crystal  symmetry  system  method  remark  result  observed
beta-H2NiO2  -  -0.75% (0001) biaxial strain  rev-vdW-DF2  -  a 3.119 Å; unit cell dimension c 4.475 Å; density 4.083 g/cm³; avg. NN distance r_NN 1.196 Å; d_min(Ni–first shell) 2.063 Å; distance from Ni to its farthest first-shell neighbor 2.063 Å  unstrained H2NiO2 (P-3m1): a = 3.117, c = 4.595 Å (powder, X-ray diffraction); unstrained H2NiO2 (β, P-3m1): density 3.946 g/cm³
Na3LiS4  P-3m1  -2.4% (0001) biaxial strain  PBE  -  m_e* 0.50 m₀  -
Si2CO6  C222  -  LDA  -  formation energy from the elements -2.31 eV per atom  -
TiMoIr4  F-43m  -  PBEsol  -  average DOS within approximately ±0.2 eV of the Fermi level 1.305 states/eV per atom  -
InBa2NbO6  P4/mmm  -  SevenNet-0 (machine-learned potential)  -  polycrystalline shear modulus in the Voigt-Reuss-Hill approximation 71.04 GPa; Young's modulus E in the Hill approximation 179.9 GPa; elastic stiffness constant C11 251.9 GPa; elastic stiffness constant C12 84.35 GPa; elastic stiffness constant C13 74.47 GPa; elastic stiffness constant C33 195.2 GPa  -
MgTc4O8  R-3m  -  MS2  -  average DOS within approximately ±0.4 eV of the Fermi level 0.345 states/eV per atom  -
Hg2ZnTe3  C2  +0.5% uniaxial strain along [100]  PET-OMat-S+D3(BJ) (machine-learned potential)  -  total energy per atom referenced to zero strain 0.095 meV/atom; uniaxial stress σ (positive in tension) 0.224 GPa  -
MoTeSe  -  sheet  PBEsol  without LO-TO splitting  maximum zone-center phonon frequency (no LO-TO splitting) 328 cm^-1  -
SnGe2Te3  Cm  -  r2SCAN  -  formation energy from the elements -0.10 eV per atom  -
ZrNbN2  P-6m2  +3% biaxial strain in the (0001) plane  PBE  -  average DOS within approximately ±0.2 eV of the Fermi level 0.500 states/eV per atom; mean Fermi velocity ⟨v_F⟩ 3.964 10⁵ m/s; total energy per atom referenced to zero strain 36.27 meV/atom; average in-plane stress (σ_xx + σ_yy)/2 (tensile > 0) 15.72 GPa  -
MnWF6  R-3  -  PBE  -  volume per atom 16.5 A^3/atom  -
Ta3Mo2CrN6  P3m1  -  MACE-MPA-0 (machine-learned potential)  -  elastic stiffness constant C44 136.3 GPa  -
KEuNi2As2  P-3m1  -  PET-OMat-S (machine-learned potential)  without LO-TO splitting  maximum zone-center phonon frequency (no LO-TO splitting) 249 cm^-1  -
Mo2Se3Te  P3m1  -0.5% (0001) biaxial strain  r2SCAN  -  m_e* 0.51 m₀  -
HfZr2S6  P-3m1  -  MACE-MPA-0 (machine-learned potential)  -  volume per atom 18.4 A^3/atom  -
MgCu2-type ZrZn2  -  -3% uniaxial deformation along [001]  optB88-vdW  -  calculated energy gap 0.00 eV  unstrained ZrZn2 (cubic Laves, MgCu2 type, Fd-3m): band gap 0 eV (a metal, no gap)